{"formula": "rock-salt ZrN", "sg": "Fm-3m, No. 225", "case": "pressurized to 10 GPa", "measured": "ZrN (Fm-3m): plasma energy = 8.07 eV (film, 295 K, Drude-Lorentz fit to published optical spectra)", "xc": "optB88-vdW", "electronic density of states near the Fermi level (within about 0.2 eV) [states/eV per atom]": 0.327, "mean carrier speed at the Fermi energy [10⁵ m/s]": 10.31, "free-carrier plasma energy averaged over all directions [eV]": 8.902, "orientationally averaged ρλ figure of merit [10⁻¹⁶ Ω m²]": 6.556}